{"formula": "Zr2SnGeO8", "sg": "I-42m", "xc": "DFT-r2SCAN", "hole effective mass (harmonic mean over directions) [m₀]": 2.072, "Voigt–Reuss–Hill shear modulus [GPa]": 74.96, "isotropic Young's modulus in the Voigt–Reuss–Hill (VRH) scheme [GPa]": 201.6, "C11 [GPa]": 397.8, "C12 [GPa]": 168.0, "C13 [GPa]": 127.9}
{"formula": "Si", "case": "(001) surface plane, 6.8 Å film, hydrogen-capped", "xc": "DFT-PBEsol", "ionization potential (IP) [eV]": 5.24}
{"formula": "As2LaO8Sc", "sg": "I-4m2", "xc": "DFT (LDA)", "electron effective mass m* [m₀]": 0.54}
{"formula": "PbF2", "sg": "Fm-3m", "xc": "PET-MAD-S 1.6 (machine-learned potential)", "average volume per atom [Å³ per atom]": 17.4, "measured": "volume = 17.46 Å³/atom (diffraction)"}
{"formula": "Cs2Hg2S3Se3Y2", "sg": "Cm", "xc": "vdW-DF-cx", "ΔE_f [eV per atom]": -1.52}
{"formula": "PRu2", "sg": "Fm-3m", "xc": "DFT-r2SCAN", "computed VBM–CBM gap [eV]": 0.00}
{"formula": "AlGa2N3", "sg": "P3m1", "case": "(11-20) surface plane, 8.0 Å film", "xc": "RPBE", "ionization potential (IP) [eV]": 5.43}
{"formula": "HgMgS2", "case": "film with its surfaces parallel to the (110) planes, about 11 Å thick ({100} on the underlying cubic axes), with Pb for the outermost Hg", "xc": "WC", "density of electronic states g(E) within roughly 0.2 eV on either side of the Fermi level [states/eV per atom]": 0.086}
{"formula": "Hf3GeO8", "sg": "P-43m", "xc": "DFT-PBE", "computed widest band gap in the vicinity of the Fermi level [eV]": 4.323, "computed E_LUMO − E_HOMO [eV]": 4.323}
{"formula": "C3Ge2Si4Sn", "sg": "P3m1", "xc": "DFT-r2SCAN", "length of lattice vector a [Å]": 3.488, "c lattice constant [Å]": 14.61}
{"formula": "AsBrPt", "sg": "P3m1", "xc": "optB88-vdW", "remark": "doubtful", "density of electronic states g(E) within roughly 0.2 eV on either side of the Fermi level [states/eV per atom]": 0.107}
{"formula": "La3LuN4", "sg": "Pm-3m", "xc": "optB88-vdW", "remark": "doubtful: it includes the strain energy of another functional's geometry", "ΔE_f [eV per atom]": -1.57}
{"formula": "tetragonal SiS2", "sg": "I-42d", "xc": "DFT-PBE", "length of lattice vector a [Å]": 5.638, "c lattice constant [Å]": 8.716, "theoretical density [g/cm³]": 2.211, "avg. NN distance r_NN [Å]": 2.154, "minimum interatomic distance [Å]": 2.154, "measured": "a = 5.42, c = 8.718 Å (X-ray diffraction); SiS2 (orthorhombic, Ibam): density = 2.02 g/cm³"}
{"formula": "S2W", "sg": "P6_3/mmc", "case": "two-dimensional crystal, 1 layer", "xc": "DFT-PBE", "hole effective mass (harmonic mean over directions) [m₀]": 0.406}
{"formula": "FeIn2S4", "sg": "I4_1/amd", "case": "O_{S}, 1 in 16", "xc": "DFT-r2SCAN", "density of electronic states g(E) within roughly 0.4 eV on either side of the Fermi level [states/eV per atom]": 0.235, "spin polarization near the Fermi level [%]": -99.78, "net spin magnetisation per cell [Bohr magnetons]": 16, "largest on-site spin moment [Bohr magnetons]": 3.217}
{"formula": "monoclinic C2Ca-II", "case": "(010) surface plane, 6.1 Å film", "xc": "DFT-PBEsol", "ionization potential (IP) [eV]": 4.89}
{"formula": "HfS2Se2Zr", "sg": "Cm", "case": "two-dimensional crystal, 1 layer", "xc": "DFT-r2SCAN", "computed minimum direct band gap [eV]": 1.090}
{"formula": "Cd2HgS2Se", "sg": "P3m1", "case": "(11-20) surface plane, 4.2 Å film", "xc": "DFT-HSE06", "computed VBM–CBM gap [eV]": 2.66}
{"formula": "CoNiAl3", "sg": "R3m", "case": "Zn substituting for Ni, 14.3% Zn", "xc": "DFT-PBEsol", "remark": "doubtful", "net spin magnetisation per cell [Bohr magnetons]": 8.069}
{"formula": "Al2GaInP4", "sg": "Cm", "case": "(010) surface plane, 9.8 Å film", "xc": "LAK", "electron affinity χ [eV]": 4.26}
{"formula": "CuAl", "case": "(110) film, about 10 Å thick, with Bi for the outermost Al", "xc": "DFT (LDA)", "density of electronic states g(E) within roughly 0.2 eV on either side of the Fermi level [states/eV per atom]": 0.449}
{"formula": "NiPtRu2", "sg": "Pmmm", "case": "(110) surface plane, 8.7 Å film", "xc": "optB86b-vdW", "density of electronic states g(E) within roughly 0.2 eV on either side of the Fermi level [states/eV per atom]": 1.601}
{"formula": "L12 Ni3Pt", "case": "(111) surface plane, 8.3 Å film", "xc": "DFT-PBEsol", "work function [eV]": 5.35}
{"formula": "LiRbS", "sg": "P4/nmm", "case": "(100) surface plane, 13.1 Å film", "xc": "HSE06@PBE", "ionization potential (IP) [eV]": 4.54}
{"formula": "Cu2F5Na3", "sg": "I4/mmm", "case": "(110) surface plane, 7.1 Å film", "xc": "PBE+U+D3(BJ)", "electron affinity χ [eV]": 2.38}
{"formula": "AlAs6Ga5", "sg": "P3m1", "case": "In_{Ga} (site 3 of 5), 1 in 20", "xc": "DFT-PBE", "remark": "doubtful: it includes the strain energy of another functional's geometry", "substitution energy E_sub [eV]": 0.41}
{"formula": "nitratine (NNaO3)", "sg": "R-3c", "xc": "HSE06@PBE", "computed widest band gap in the vicinity of the Fermi level [eV]": 5.216, "computed E_LUMO − E_HOMO [eV]": 5.216}
{"formula": "alpha-CoNaO2", "case": "(11-20) surface plane, 7.3 Å film", "xc": "DFT-PBE", "computed VBM–CBM gap [eV]": 0.00}
{"formula": "In2AlP2As", "sg": "P3m1", "case": "(11-20) surface, 6.2 Å film", "xc": "DFT-PBE", "surface energy γ [J m-2]": 0.65}
{"formula": "ClFeO", "sg": "Pmmn", "case": "two-dimensional crystal, 2 layers", "xc": "rev-vdW-DF2", "net magnetic moment μ [μB per atom]": 1.31}
{"formula": "NbO4W", "sg": "P-42_1m", "case": "(100) surface plane, 9.9 Å film", "xc": "DFT-PBEsol", "surface energy γ [J m-2]": 1.27}
{"formula": "Ge3Si4Sn", "sg": "R3m", "case": "neutral V_{Si} (site 3 of 4), 32-atom cell, from the pure elements", "xc": "DFT-PBE", "E_form [eV]": 1.09}